Computed values

Within PET-OMAD-S (machine-learned potential), TiSiC2 in P3m1 (+1.2% biaxial strain in the (0001) plane) is found to have a strain energy E_s of 2.806 meV/atom and a mean in-plane stress σ_∥ (positive = tensile) of 3.321 GPa. Fe in I4/mmm, #139 ((001) biaxial strain, ε_∥ = +2.4%, ε_⊥ = 0) was studied in EAM (force field) (remark: doubtful), where its strain energy E_s equals 8.315 meV/atom and its mean in-plane stress σ_∥ (positive = tensile) equals 4.414 GPa. Within PBE, diamond cubic Si in Fd-3m is found to have a VRH Poisson's ratio of 0.215, a Vickers hardness (empirical model) of 9.466 GPa, a longitudinal acoustic velocity (polycrystalline average) of 8.696 km/s, a speed of sound (shear waves, polycrystal) of 5.242 km/s and an elastic Debye temperature θ_D of 631.1 K. When it is measured, the Poisson's ratio is 0.27 (diamond, single crystal, 300 K), the microindentation hardness is 1150 kgf/mm², the longitudinal speed of sound is 9101 m/s, the transverse speed of sound is 5.3 km/s (cubic) and the Debye temperature is 630 K. Within LDA, Mg2PI in P3m1, #156 (remark: without LO-TO splitting) is found to have an ω_max(Γ) of 408 cm⁻¹. Within r2SCAN, rutile-type FeF2 is found to have a density of 4.326 g/cc, an avg. NN distance r_NN of 1.977 Å, a cell length a of 4.653 Å, a length of lattice vector c of 3.328 Å and an avg. NN distance at the Fe site (6 neighbors) of 2.072 Å. As measured, FeF2 (P42/mnm) has a density of 4.28 g/cm³ (rutile) and a = 4.697, c = 3.309 Å (rutile). SnGeSi2O8 in C2, #5 (biaxial ε_∥ = -3%, (001) plane) was studied in PBE, where its strain energy E_s equals 3.663 meV/atom and its mean in-plane stress σ_∥ (positive = tensile) equals -1.238 GPa. Fe2LuO4 in C2/m, #12 (biaxial ε_∥ = +2%, (001) plane) was studied in MACE-MPA-0 (machine-learned potential), where its strain energy E_s equals -0.246 meV/atom and its mean in-plane stress σ_∥ (positive = tensile) equals 2.979 GPa. H2PbCo2As2O10 in C2/m, #12 was studied in PBE (remark: doubtful), where its directionally averaged hole effective mass (harmonic mean) equals 6.167 m_0. In4TeSe2S in P3m1, #156 was studied in PBE+D3(BJ), where its computed energy gap equals 0.21 eV. Within PBE, Ru3PrC2 in P6/mmm, #191 is found to have a degree of spin polarisation around E_F of 78.45 % and a highest spin moment of any atom of 1.863 Bohr magnetons. Nb2SnNiO8 in C2/m, #12 was studied in LDA, where its mean atomic volume equals 12.9 Å³ per atom. Ga3Al3N5As in Cm (+2% biaxial strain in the (001) plane, other dimensions held) was studied in r2SCAN, where its density of states within about 0.4 eV of the Fermi energy equals 0.037 states/eV per atom. Within PBE, ordered PbS0.5Se0.5 in P4/mmm, #123 (uniaxially strained by +2% along [001]) is found to have a mean atomic volume of 29.0 Å³ per atom. Zn2AsF in R3m (at 5 GPa) was studied in PBEsol, where its cell length a equals 4.132 Å, its length of lattice vector c equals 12.06 Å, its density equals 6.275 g/cc, its avg. NN distance r_NN equals 2.201 Å, its shortest bond length from As to its first coordination sphere equals 2.400 Å and its maximum first-shell As–neighbour separation r_max equals 2.407 Å. Within AM05, LiTaO3 in Cmcm is found to have an E_f of -2.57 eV per atom. As measured, LiTaO3 (hexagonal, R3c) has a formation enthalpy of -1419.2 kJ/mol (298 K). SnCdO2 in P4/nmm was studied in LDA, where its computed E_g^dir equals 1.121 eV. AlGaInSb3 in Imm2, #44 (uniaxially strained by +0.5% along [001]) was studied in PBE+D3 (remark: doubtful: the gap is so narrow that the bands may be crossed or inverted), where its computed energy gap equals 0.08 eV. Cd4P6ICl in C2 (-1.6% biaxial strain in the (010) plane) was studied in r2SCAN, where its mean atomic volume equals 23.0 Å³ per atom. SnHgLi2 in F-43m, #216 was studied in r2SCAN+D3(BJ) (remark: doubtful), where its density of states within about 0.2 eV of the Fermi energy equals 0.075 states/eV per atom. Within PET-OMat-S (machine-learned potential), Sc5Al2N7 in R-3m is found to have a mean atomic volume of 10.7 Å³ per atom. Within MACE-MPA-0 (machine-learned potential), SrBaSb in Imm2, #44 is found to have a mean atomic volume of 40.7 Å³ per atom. zinc-blende InP in F-43m, #216 (biaxial ε_∥ = -1.5%, (001) plane) was studied in Vashishta (force field) (remark: without LO-TO splitting), where its ω_max(Γ) equals 331 cm⁻¹. When unstrained InP (zinc blende, F-43m) is measured, the highest zone-centre phonon is 305 cm⁻¹ (single crystal, 300 K, Raman scattering). Within SevenNet-l3i5 (machine-learned potential), ordered Na0.8Li0.2F in R-3m, #166 (uniaxially strained by +0.5% along [0001]) is found to have a strain energy E_s of 0.066 meV/atom and a σ (uniaxial, tension positive) of 0.360 GPa. A nanosheet of NiTa2Se5 was studied in PBE, where its cell length a equals 3.497 Å, its b-axis lattice constant equals 15.74 Å, its avg. NN distance r_NN equals 2.480 Å, its distance between the outermost atomic planes equals 4.409 Å, its shortest bond length from Ta to its first coordination sphere equals 2.572 Å and its maximum first-shell Ta–neighbour separation r_max equals 2.827 Å. cubic PbHfO3 in Pm-3m (started as Pmmm) was studied in rSCAN, where its energy relative to the Pm-3m phase equals 0.00 meV/atom. B4 MgO was studied in HSE06@PBE, where its computed energy gap equals 4.99 eV. As measured, MgO (Fm-3m) has a band gap of 7.7 eV (direct, optical). Within PBE, MoTiHf2O8 in P2/m, #10 is found to have a density of 7.284 g/cc, an avg. NN distance r_NN of 2.026 Å, a cell length a of 4.756 Å, a b-axis lattice constant of 3.169 Å, a length of lattice vector c of 9.511 Å and a β angle of the conventional unit cell of 90.41 deg. Within PBEsol, AuSbZr2O6 in P4/mmm, #123 is found to have a cell length a of 4.010 Å, a length of lattice vector c of 8.347 Å, a density of 7.388 g/cc and an avg. NN distance r_NN of 2.189 Å. AgRb5Te3 in P-62m, #189 (under an applied pressure of 4 GPa) was studied in GLLB-SC, where its directionally averaged hole effective mass (harmonic mean) equals 1.077 m_0. Within PBE, TiHf4CN4 in R3m, #160 is found to have a mean atomic volume of 11.4 Å³ per atom. PbSi3C4 in P3m1 (+1.5% uniaxial strain along [11-20]) was studied in GFN1-xTB (tight binding), where its strain energy E_s equals 2.558 meV/atom and its σ (uniaxial, tension positive) equals 4.311 GPa. Within r2SCAN, CsKH6SnO6 in R3, #146 (biaxial ε_∥ = +2%, (0001) plane) (remark: doubtful) is found to have a directionally averaged hole effective mass (harmonic mean) of 3.783 m_0.